Simulation summary

| Compound | Symmetry | Method | Remark | Result | expt. |
|---|---|---|---|---|---|
| lutetium bismuth selenide LuBiSe3 | R3m, No. 160 | vdW-DF3-opt2 | - | mass per unit volume 7.48 g/cm³; energy above the convex hull of competing phases 33 meV/atom | - |
| boron phosphate (BPO4) | C2221, No. 20 | GGA-PBE | - | mass per unit volume 2.71 g/cm³; energy above the convex hull of competing phases 19 meV/atom; energy of cohesion 5.97 eV per atom | BPO4 (I-4): density = 2.81 g/cm³ |
| thallium chromium oxide Tl4Cr8O25 | P1, No. 1 | r2SCAN+U | - | largest atom-resolved magnetic moment 2.27 μ_B; μ_0M_s 0.00 T; energetic preference for ferromagnetism over the lowest-lying alternative ordering -5 meV per magnetic atom | - |
| thulium sesquisulfide (Tm2S3) | P6322, No. 182 | r2SCAN meta-GGA | 4f moments left out | magnetic moment 0.00 μ_B/atom | - |
| Fe3Co3As2S | P-62m, No. 189 | GGA-PBE | - | ΔH_f -0.13 eV per atom | - |
| thallium aluminum telluride TlAl3Te5 | P21, No. 4 | r2SCAN meta-GGA | - | ΔH_f -0.53 eV per atom | - |
| barium lead fluoride BaPb2F6 | P-62c, No. 190 | HSEsol | - | ΔH_f -2.91 eV per atom | - |
| sodium lithium zinc phosphide NaLi2Zn3P3 | R3m, No. 160 | r2SCAN+rVV10 | - | ΔH_f -0.51 eV per atom | - |
| GaGe2Br7 | P-1 | r2SCAN+D4 | - | crystal lattice energy 216.6 kJ/mol | - |
| Co3GeSi2 | P21, No. 4 | GGA-PBEsol | - | magnetic moment 0.00 μ_B/atom | - |
| beta-zirconium nitride bromide | - | HSE06 hybrid DFT | - | calculated direct gap E_g^dir 3.07 eV | - |
| Ra2BaUO6 | P21/c | r2SCAN meta-GGA | - | mean atomic volume 19.2 Å³/atom | - |
| titanium zinc antimonide Ti5ZnSb3 | P63/mcm, No. 193 | r2SCAN meta-GGA | - | mass per unit volume 6.99 g/cm³; energy above the convex hull of competing phases -61 meV/atom; energy of cohesion 4.19 eV per atom; D(E_F) 0.46 per eV per atom | - |
| rubidium gold telluride RbAuTe | Cmcm, No. 63 | HSEsol | - | calculated direct gap E_g^dir 2.80 eV; mass per unit volume 6.01 g/cm³ | - |
| AgNiF3 | Pnma | GGA-PBE | - | magnetic moment 0.00 μ_B/atom | - |
| rubidium thallium gold sulfide Rb2TlAuS2 | C2, No. 5 | r2SCAN+rVV10 | - | mean atomic volume 32.8 Å³/atom | - |
| lead manganese oxide Pb4MnO5 | P21/m, No. 11 | r2SCAN+U | - | ΔH_f -1.39 eV per atom | - |
| rubidium copper mercury chloride Rb2CuHgCl6 | C2/c, No. 15 | r2SCAN+rVV10 | - | mean atomic volume 27.5 Å³/atom | - |
| CaAlSi | C2/m | r2SCAN meta-GGA | - | mass per unit volume 2.23 g/cm³; energy above the convex hull of competing phases 43 meV/atom; energy of cohesion 3.85 eV per atom; D(E_F) 0.03 per eV per atom | - |
| strontium lanthanum gallium oxide SrLa2Ga2O7 | I4/mmm, No. 139 | PBE0 | - | calculated electronic band gap 3.21 eV | - |
| dolomite-type SrSn(BO3)2 | - | r2SCAN meta-GGA | - | mean atomic volume 11.9 Å³/atom | volume = 11.82 Å³/atom (diffraction) |
| tetragonal Pr4Ni3O10 | - | r2SCAN+U | - | ΔH_f -2.62 eV per atom | - |
| rubidium nickel phosphide RbNi2P2 | Cmcm, No. 63 | r2SCAN+rVV10 | - | mean atomic volume 19.5 Å³/atom | - |
| praseodymium molybdenum oxide PrMoO3 | Pnma, No. 62 | r2SCAN+U | - | mean atomic volume 13.3 Å³/atom | - |